Computed values

| formula | space group | case | experimental value | method | remark | result |
|---|---|---|---|---|---|---|
| Swarts reagent (SbF$_{3}$) | Ama2, No. 40 | at 2 GPa | - | G0W0+BSE | doubtful: the step to a band edge, which was taken from another method's bands, may not hold here | first bright exciton energy E$_{X}$ 5.999 eV |
| AsTeY | P4/nmm, No. 129 | at 4.5 GPa | - | vdW-DF2 | - | volume 26 A^3/atom |
| VPt3 | Pm-3m | - | - | r2SCAN meta-GGA | - | min. optical phonon freq. at Γ (imag. as negative) 114.4 1/cm |
| CdSe$_{2}$Sn$_{2}$Te | P3m1, No. 156 | under biaxial strain of -3% in the (0001) plane | - | HSE06 hybrid DFT | - | volume 27 A^3/atom |
| ordered Cs$_{0.5}$Rb$_{1.5}$TlAgTe$_{2}$ | Pm, No. 6 | - | - | GGA-PBEsol | - | average electron effective mass 0.38 m₀ |
| ordered Cs$_{0.25}$K$_{0.75}$Cl | Cmmm, No. 65 | - | - | HSE06 hybrid DFT | - | calculated E$_{g}$^dir 6.181 eV |
| Mn$_{2}$PdTi$_{3}$ | P4/mmm, No. 123 | - | - | r2SCAN-L | - | volume 14 A^3/atom |
| BaCoNiSb2 | I-4m2 | - | - | r2SCAN meta-GGA | - | volume 24 A^3/atom |
| PbS$_{4}$Si | I$\bar{4}$, No. 82 | - | - | GGA-PBEsol | - | enthalpy of formation -0.3 eV/atom |
| AgSe$_{2}$Y | C2/m, No. 12 | under biaxial strain of -0.5% in the (010) plane | - | r2SCAN meta-GGA | - | volume 26 A^3/atom |
| BaN$_{2}$O$_{8}$Zr | P$\bar{3}$m1, No. 164 | - | - | GGA-PBEsol | doubtful | directionally averaged hole effective mass (harmonic mean) 2.353 m₀ |
| ScMnFe4 | F-43m | - | - | MACE-MPA-0 (machine-learned potential) | - | enthalpy of formation -0.1 eV/atom |
| tetragonal PdO | P42/mmc | +2% uniaxial strain along [001] | unstrained PdO (P42/mmc): volume 12.23 Å³/atom (diffraction) | optB86b-vdW | - | volume 13 A^3/atom |
| ordered In$_{0.5}$Al$_{0.5}$BSbP | Pmm2, No. 25 | - | - | r2SCAN meta-GGA | - | DOS near E$_{F}$ (about ±0.4 eV) 0.312 states/eV per atom; highest Γ-point phonon frequency of the simulation cell 702.6 1/cm |
| hcp elemental tin | - | - | Sn (α): band gap 0.0 eV (0 K, direct) | HISS | - | calculated band gap 0.0 eV |
| P$_{3}$Y$_{2}$Zr | I4/mmm, No. 139 | - | - | GGA-PBEsol | - | enthalpy of formation -1.6 eV/atom |